Within r2SCAN meta-GGA, α-Sc is found to have a density of 2.997 g/cm³, a mean distance to the nearest neighbour of 3.230 Å, a lattice constant a of 3.329 Å, a lattice constant c of 5.191 Å and a mean distance from Sc to its 12 nearest neighbours of 3.279 Å. Experimentally, it has a density of 2.989 g/cm³ (α, 273 K) and a = 3.31 Å (hexagonal). Within r2SCAN meta-GGA, Cu3Sb (No. 139) is found to have a density of 8.964 g/cm³, a mean distance to the nearest neighbour of 2.731 Å, a lattice constant a of 3.863 Å, a lattice constant c of 7.757 Å and a mean distance from the Cu site to its 12 nearest neighbours of 2.735 Å. Within r2SCAN meta-GGA, LaSc2O4I (No. 123) is found to have a density of 5.053 g/cm³, a mean distance to the nearest neighbour of 2.309 Å, a lattice constant a of 3.864 Å, a lattice constant c of 9.236 Å and a mean distance from the Sc site to its 4 nearest neighbours of 2.067 Å. Within r2SCAN meta-GGA, SrYIn4 (I-4m2) (remark: doubtful: two programs disagree under PBEsol) is found to have a density of 5.946 g/cm³. Within r2SCAN meta-GGA, ordered Mg0.25Hg0.25Zn0.5Se (No. 156) is found to have a density of 5.526 g/cm³, a mean distance to the nearest neighbour of 2.509 Å, a lattice constant a of 4.128 Å, a lattice constant c of 13.67 Å and a mean distance from the Se site to its 4 nearest neighbours of 2.543 Å. Within r2SCAN meta-GGA, KTlO2 (No. 194) is found to have a density of 7.280 g/cm³, a mean distance to the nearest neighbour of 2.422 Å, a lattice constant a of 3.441 Å, a lattice constant c of 12.26 Å and a mean distance from the Tl site to its 6 nearest neighbours of 2.321 Å. Within r2SCAN meta-GGA, Cu3In2Te2 (R-3m) is found to have a density of 7.133 g/cm³, a mean distance to the nearest neighbour of 2.645 Å, a lattice constant a of 5.920 Å, a lattice constant c of 15.54 Å and a mean distance from the Cu site to its 10 nearest neighbours of 2.895 Å. Within r2SCAN meta-GGA, SrMgSb (No. 139) is found to have a density of 4.355 g/cm³, a mean distance to the nearest neighbour of 3.195 Å, a lattice constant a of 4.606 Å, a lattice constant c of 16.80 Å and a mean distance from the Sr site to its 9 nearest neighbours of 3.484 Å. K2AuSb (Cmcm) was studied in DFT (PBEsol), where its density equals 5.021 g/cm³, its mean distance to the nearest neighbour equals 3.089 Å, its lattice constant a equals 10.45 Å, its lattice constant b equals 7.829 Å, its lattice constant c equals 6.418 Å and its mean distance from the Sb site to its 2 nearest neighbours equals 2.648 Å. Experiment gives it a = 10.459 Å (powder diffraction, on the paper's own axes). WCoIr (No. 44) was studied in r2SCAN meta-GGA, where its density equals 17.69 g/cm³, its mean distance to the nearest neighbour equals 2.643 Å, its lattice constant a equals 2.736 Å, its lattice constant b equals 3.704 Å, its lattice constant c equals 8.059 Å and its mean distance from the Ir site to its 12 nearest neighbours equals 2.682 Å. NaBaSb (No. 129) was studied in r2SCAN meta-GGA, where its density equals 4.388 g/cm³, its mean distance to the nearest neighbour equals 3.336 Å, its lattice constant a equals 5.042 Å, its lattice constant c equals 8.398 Å and its mean distance from the Sb site to its 9 nearest neighbours equals 3.455 Å. Within r2SCAN meta-GGA, Ba2LiMgAu4Zn4 (C2/m) is found to have a density of 8.435 g/cm³, a mean distance to the nearest neighbour of 2.804 Å, a lattice constant a of 16.95 Å, a lattice constant b of 4.515 Å, a lattice constant c of 7.857 Å and a β of the conventional cell of 117.4 °.